DFT results

formula & space group & case & experimental value & functional & remark & result \\
\hline
CoKO2 & #129 & (001) plane strained biaxially by -2% & - & DFT-HSE06 & not the ground state; without LO-TO splitting & highest-frequency Γ mode without LO–TO splitting 809 cm⁻¹ \\
PtHfSi & #216 & - & PtHfSi (Pnma): volume = 15.91 Å³/atom (diffraction) & DFT-PBEsol & - & volume per atom 18 Å^3/atom \\
Rb2LiZrOF5 & I4mm & - & - & r2SCAN+D3(BJ)-ATM & doubtful & hole effective mass (harmonic mean over directions) 2.727 m0 \\
Li2Ca & #227 & in the CaAl2 lattice & - & DFT (LDA) & - & electronic density of states near the Fermi level (within about 0.2 eV) 0.884 states/eV per atom \\
Ta2CoAl3 & R-3m & - & - & TM & - & volume per atom 14 Å^3/atom \\
barium nickelate & #186 & -3% [11-20] uniaxial strain & unstrained BaNiO3 (P63mc): volume = 13.20 Å³/atom (diffraction) & DFT-PBEsol & - & volume per atom 13 Å^3/atom \\
Au4Rh3Pt2 & #42 & - & - & PET-OMat-S (machine-learned potential) & - & volume per atom 16 Å^3/atom \\
NiMn2Cr & #123 & -0.75% [100] uniaxial strain & - & DFT-r2SCAN & doubtful & minimum optical phonon frequency ω_min at the Γ point (imaginary modes negative) 176.7 cm⁻¹ \\
InNi5 & #189 & - & - & DFT-r2SCAN & doubtful & bulk modulus B0 173 GPa \\
Ca2SiGeO6 & Fm-3m & - & - & DFT-PBEsol & without LO-TO splitting & highest-frequency Γ mode without LO–TO splitting 896 cm⁻¹ \\
Mn2As3P5 & P1 & - & - & DFT-HSE06 & - & electron effective mass 0.58 m0 \\
Cs2ZnCl3F2 & Amm2 & - & - & MS-B86bl & - & electronic density of states near the Fermi level (within about 0.4 eV) 1.313 states/eV per atom \\